formula; space group; case; theory; remark; mean atomic volume [Å3/atom]; experiment
LiCdAuSn; F-43m; -; LDA; -; 18; -
CoPt₂MnB₂; #8; -; SevenNet-l3i5 (machine-learned potential); -; 11; -
In4AlP5; R3m; -; PET-OMat-S+D3(BJ) (machine-learned potential); -; 24; -
SrNi2AuIn3; Pmmn; -; PBE; -; 21; -
Ta5Pt3Si8; Pm; +0.75% biaxial strain in the (001) plane; r2SCAN; -; 15; -
ordered Hf₀.₅Zr₀.₂₅Ti₀.₂₅O₂; #82; -; PBEsol; -; 11; -
In₃ScO₆; #146; ε_[11-20] = -2%, uniaxial; MACE-MPA-0 (machine-learned potential); -; 13; -
ordered Si₀.₅Sn₀.₅; #225; -; LDA; -; 21; -
Ti₃NbSi₂Ge₂; #6; (001) biaxial strain, ε = +3%; PET-MAD-S 1.6 (machine-learned potential); -; 16; -
Ti₃SrBa₂O₉; #123; ε_[001] = -0.5%, uniaxial; MACE-MPA-0 (machine-learned potential); -; 13; -
Ni₂PdPt; #8; magnetic moments reversed on every other (100) plane; PBEsol; -; 13; -
GeSiO4; C2; -0.8% biaxial strain in the (001) plane; rigid-ion Morse (force field); -; 17; -
ordered Sn₀.₃Ge₀.₆Si₀.₁; #160; (0001) biaxial strain, ε = +0.5%; MACE-MPA-0 (machine-learned potential); -; 27; -
HgY; #221; (001) biaxial strain, ε = -2%; r2SCAN; -; 25; unstrained HgY (Pm-3m): volume 24.92 Å³/atom (diffraction)
CoPd; Pm; -; PET-OMat-S (machine-learned potential); -; 13; -
SbInNi2O6; R3; -; PBEsol; not the ground state; 11; -
C15 Ir₂Sr; -; (001) biaxial strain, ε = +1%; MACE-MPA-0 (machine-learned potential); -; 20; -
PtZrS₄; #10; ε_[010] = -1.2%, uniaxial; PBE+D3(BJ); -; 20; -
spinel ZnIn2O4; Fd-3m; -1% uniaxial strain along [110]; PBEsol; -; 13; -
HfMn; P-6m2; -; PBEsol; not the ground state; 17; -
ordered Hf₀.₂Ti₀.₈N; #87; (100) biaxial strain, ε = -3%; r2SCAN; -; 10; -
silver chromium disulfide; #160; -; PET-OMat-S (machine-learned potential); -; 19; volume 18.11 Å³/atom (diffraction)
ordered Mg₀.₅Zn₀.₅O; #156; -; PBEsol; -; 12; -
SnZnCa₈O₁₀; #166; -; PBE; -; 14; -